TaNbO5 (Pm), +0.8% biaxial strain in the (001) plane by PBE => computed E_gap 1.50 eV
trigonal Ag2InSn intermetallic (No. 156), +1% biaxial strain in the (0001) plane by PBEsol => volume 21.1 A^3/atom
antimony selenide (Sb2Se3), two-dimensional structure by rSCAN => CBM depth below vacuum 4.47 eV
tetragonal ZrNiSi2 (zirconium nickel silicide) (No. 123), on the lattice of TiNiSi2 by revPBE => magnetic moment per atom 0.00 Bohr magnetons per atom
HfZrO4 (Pmmn), +2.4% biaxial strain in the (001) plane, other dimensions held by PBE => strain energy per atom 21.42 meV/atom, direction-averaged in-plane stress σip (positive for tension) 12.37 GPa
GeBiSbSe4, sheet by PBE => nearest-neighbor distance averaged over all atoms 2.728 angstrom, vertical height h between the lowest and highest atoms 10.34 angstrom, a-axis length 4.090 angstrom, b-axis length 7.184 angstrom, average distance from the Se site to its first coordination shell 2.941 angstrom
tetragonal aluminum thiophosphate (AlPS4) (No. 112), +3% biaxial strain in the (001) plane, other dimensions held by r²SCAN => computed direct band gap 3.196 eV
orthorhombic AuSe2 (gold selenide) (No. 58) by PBEsol (remark: doubtful: it relaxed to a cell whose proportions differ from the given one's by over 8%) => computed E_gap 0.00 eV
rhombohedral CsO6Se2 (No. 166), on the lattice of CsTe2O6 by r²SCAN+D4 => computed direct band gap 0.391 eV
NaVO2 (R-3m), +1.5% biaxial strain in the (001) plane by PBEsol (remark: not the ground state) => magnetic moment per atom 0.50 Bohr magnetons per atom
tetragonal dimanganese antimonide (Mn2Sb) (No. 129), no spin by PBEsol => a-axis length 3.854 angstrom, cell length c 5.836 angstrom, density ρ 8.877 g/cc, nearest-neighbor distance averaged over all atoms 2.420 angstrom [measured: Mn2Sb (P4/nmm): a = 4.077, c = 6.545 Å (295 K, powder X-ray diffraction), density = 7 g/cm³]
hexagonal ClIn2P (No. 187), at 1 GPa by rev-vdW-DF2 => a-axis length 4.151 angstrom, cell length c 17.11 angstrom, density ρ 3.850 g/cc, nearest-neighbor distance averaged over all atoms 2.652 angstrom, average distance from the Cl site to its 3 nearest neighbors 2.827 angstrom
monoclinic Cd2MoO7Si (No. 8) by PBEsol => minimum distance from Mo to its nearest neighbors 1.774 angstrom, longest Mo bond length in the first coordination shell 1.829 angstrom
tetragonal SrMnSi2 (strontium manganese silicide) (No. 139), at 4 GPa by PBE => spin polarization P close to the Fermi level -29.96 %, highest spin magnetic moment among all atomic sites 2.111 μ_B
SnGe5N8 (R-3m) by PBEsol (remark: doubtful) => hole effective mass (harmonic mean over directions) 0.820 m_0
rhombohedral SrAl2HfO6 (strontium aluminum hafnium oxide) (No. 155), at 4.5 GPa by RPBE => volume 10.5 A^3/atom
monoclinic Ti4V3N7 (titanium vanadium nitride) (No. 12), -1% uniaxial strain along [100] by r²SCAN => longest N bond length in the first coordination shell 2.196 angstrom, mean lateral strain ε_lat 0.282 %
NbV2MoO6 (R3) by PBEsol (remark: doubtful) => formation energy per atom -2.16 eV/atom
cubic PtInAl intermetallic (No. 216) by PBEsol => c44 28.74 GPa, Poisson's ratio (Voigt–Reuss–Hill average) 0.392, polycrystalline longitudinal elastic wave velocity vl 4.115 km/s, transverse elastic wave velocity in the polycrystal 1.736 km/s, Debye temperature from elastic constants 217.3 K
Heusler InMnNi2 by CHGNet 0.3.0 (machine-learned potential) (remark: without LO-TO splitting) => highest Γ-point phonon frequency 138 1/cm
orthorhombic V3Cr3B8 (vanadium chromium boride) (No. 25) by PBE => formation energy per atom -0.67 eV/atom
trigonal Cu2GaInO4 (copper gallium indium oxide) (No. 164) by HSE06+D3(BJ)-ATM => computed direct band gap 2.984 eV
Ba3RhNbO7 (I4mm), +2.4% biaxial strain in the (100) plane, other dimensions held by PBEsol => nearest-neighbor distance averaged over all atoms 2.185 angstrom, minimum distance from O to its nearest neighbors 1.926 angstrom, longest O bond length in the first coordination shell 2.090 angstrom
tetragonal SrAuSi3 (strontium gold silicide) (No. 107) by PBEsol => volume 19.0 A^3/atom
rhombohedral CdSeSnTe (No. 160) by MACE-MPA-0 (machine-learned potential) => volume 28.4 A^3/atom
tetragonal Co2HfSi2 (cobalt hafnium silicide) (No. 139) by PBE => density of states within about 0.2 eV of the Fermi energy 0.527 states/eV per atom, ħω_p (directional average) 4.381 eV, bare in-plane plasma frequency ωp,ab 3.645 eV, unscreened plasma frequency along c 5.570 eV, directionally averaged resistivity–mean free path product 12.39 10⁻¹⁶ Ω m², in-plane ρ0 × λ (⊥ c) 16.49 10⁻¹⁶ Ω m²
monoclinic Al3As6B2Ga (No. 8), -1.5% biaxial strain in the (001) plane, other dimensions held by revPBE => electron band mass 0.24 m_0
monoclinic Mn2AlSb (manganese aluminum antimonide) (No. 4), +1.6% biaxial strain in the (100) plane by PBE => magnetic moment per atom 1.07 Bohr magnetons per atom
monoclinic lithium niobate (LiNbO3) (No. 14), -2.25% uniaxial strain along [100], other dimensions held by PET-OMAD-S (machine-learned potential) => strain energy per atom 1.613 meV/atom, uniaxial stress σ (positive in tension) -1.879 GPa
cubic ordered Al0.75Ga0.25As (No. 215), -0.75% biaxial strain in the (111) plane by GFN1-xTB (tight binding) => strain energy per atom 1.015 meV/atom, direction-averaged in-plane stress σip (positive for tension) -0.987 GPa
rhombohedral Al3As2GaSb2 (No. 160) by PET-OMAD-S (machine-learned potential) => c44 27.77 GPa, Poisson's ratio (Voigt–Reuss–Hill average) 0.268, Vickers hardness (empirical model) 4.597 GPa, polycrystalline longitudinal elastic wave velocity vl 4.698 km/s, transverse elastic wave velocity in the polycrystal 2.644 km/s, Debye temperature from elastic constants 295.9 K
monoclinic TaNb3V2C6 (tantalum niobium vanadium carbide) (No. 12), +0.8% uniaxial strain along [010] by PBEsol => longest Nb bond length in the first coordination shell 2.260 angstrom, mean lateral strain ε_lat -0.176 %